CAM-B3LYP gives titanium oxybromide (TiOBr) (space group Pmmn) (structure optimized with r2SCAN+rVV10+U) a computed bandgap of 5.71 eV. In experiments on it, the band gap is 1.65 eV (bulk).
GGA-PBE gives tetratitanium heptoxide (Ti<sub>4</sub>O<sub>7</sub>) (space group P-1) a lattice parameter a of 5.625 Å, a lattice parameter b of 6.947 Å, a unit cell dimension c of 7.170 Å, an α of 64.19 deg, an angle β between lattice vectors a and c of 71.05 deg and an angle between the a and b axes of 75.07 deg. Experiment gives Ti4O7 (P-1) a = 5.593 Å (X-ray diffraction, on the paper's own axes).
r²SCAN predicts that Mn5Si3-type Zr<sub>5</sub>Si<sub>3</sub> has a longitudinal sound velocity of 6.57 km s⁻¹, a shear sound velocity of 3.90 km s⁻¹ and a Debye characteristic temperature of 479 K. As measured, it has a Debye temperature of 434 K (calorimetric, low-temperature specific heat).
GGA-PBE predicts that BaMnO3 (space group P63mc) has a formation energy of -2.31 eV per atom.
DD-r²SCANH with spin-orbit coupling predicts that the cesium silver vanadium sulfide Cs<sub>2</sub>AgVS<sub>4</sub> (space group Fddd) (based on the r²SCAN-rVV10 crystal structure) has a computed lowest direct bandgap of 3.46 eV.
r²SCANh gives indium(III) bromide (InBr<sub>3</sub>) (space group C2/m) a formation energy of -1.05 eV per atom. In experiments on it, the formation enthalpy is -97.2 kcal/mol (298 K).
rev-vdW-DF2 predicts that corundum-type vanadium sesquioxide (space group R-3c) has a μ<sub>spin</sub>(V) of 1.06 Bohr magnetons. As measured, it has an ordered moment of 1.2 μB (for V).
r²SCAN-L predicts that cubic zinc selenide has a formation energy of -0.80 eV per atom. When ZnSe (F-43m) is measured, the formation enthalpy is -163 kJ/mol.
BLYP predicts that alpha-As2Te3 (space group C2/m) (remark: it relaxed far from the starting structure) has a lattice parameter a of 28.891 Å, a lattice parameter b of 4.157 Å, a unit cell dimension c of 10.965 Å and an angle β between lattice vectors a and c of 95.03 deg. When As2Te3 (C2/m) is measured, a = 14.337, b = 4.015, c = 9.887 Å (powder diffraction, on the paper's own axes).
rev-vdW-DF2 predicts that La4310 (La<sub>4</sub>Ni<sub>3</sub>O<sub>10</sub>) (space group Cmce) (remark: in its own antiferromagnetic order) has a magnetic moment of 0.00 μ_B/atom.
r²SCAN+D3 gives W5Si3-type Cr<sub>5</sub>Si<sub>3</sub> an average volume per atom of 12.0 A^3/atom. When it is measured, the volume is 12.18 Å³/atom (diffraction).
B3LYP gives thorium dioxide (ThO<sub>2</sub>) (space group Fm-3m) a C33 of 365 GPa, a C44 of 72.4 GPa and a C66 of 72.4 GPa. As measured, ThO2 (Fm-3m) has a C44 of 79.5 GPa (at room temperature, by time-domain Brillouin scattering, on a single crystal).
r²SCAN+D4 predicts that Nb<sub>2</sub>AlC MAX phase (space group P6<sub>3</sub>/mmc) has a C33 of 316 GPa, a C44 of 150 GPa and a C66 of 112 GPa.
optB86b-vdW gives cotunnite-type stannous chloride (space group Pnma) a formation energy of -1.22 eV per atom. Measurements on SnCl2 (Pnma) find a formation enthalpy of -325.1 kJ/mol (298 K).
GGA-PBEsol predicts that ZnTa2O6 (space group P42/mnm) has a static dielectric constant ε<sub>0</sub> of 40.2. When ZnTa2O6 (Pbcn) is measured, the static permittivity is 37.6 (ceramic, microwave frequency).
GGA-PBE gives vacancy-ordered double perovskite rubidium hexabromostannate a formation energy of -1.22 eV per atom.
revPBE predicts that inverse Heusler Fe2CoSi (space group F-43m) has a μ<sub>spin</sub>(Fe) of 2.67 Bohr magnetons and a μ<sub>spin</sub>(Co) of 1.07 Bohr magnetons.
r²SCAN predicts that LaTe3 (space group Cmcm) has a lattice parameter a of 4.418 Å, a lattice parameter b of 27.303 Å and a unit cell dimension c of 4.420 Å. In the lab, it shows a = 4.404, c = 4.421 Å (single crystal, synchrotron X-ray diffraction, on the paper's own axes).
BEEF-vdW predicts that B20 RuGe (space group P2<sub>1</sub>3) has a formation energy of -0.24 eV per atom.
r²SCANh predicts that B1 ytterbium telluride has a B<sub>0</sub> of 41 GPa. In experiments on YbTe (Fm-3m), the bulk modulus is 46 GPa (powder, high-pressure X-ray diffraction).
LDA predicts that Lu (space group P63/mmc) has a B<sub>0</sub> of 55 GPa. Measurements on it find a bulk modulus of 50 GPa.
rVV10 predicts that monticellite (calcium magnesium orthosilicate) has an average volume per atom of 12.4 A^3/atom. Experimentally, it has a volume of 12.20 Å³/atom (diffraction).
GGA-PBEsol gives α-boron suboxide a lattice parameter a of 5.366 Å and a unit cell dimension c of 12.258 Å. In experiments on B6O (R-3m), a = 5.386, c = 12.319 Å (diffraction).
revTPSS predicts that cubic boron nitride has an average volume per atom of 5.9 A^3/atom. Measurements on BN (F-43m) find a volume of 5.91 Å³/atom (diffraction).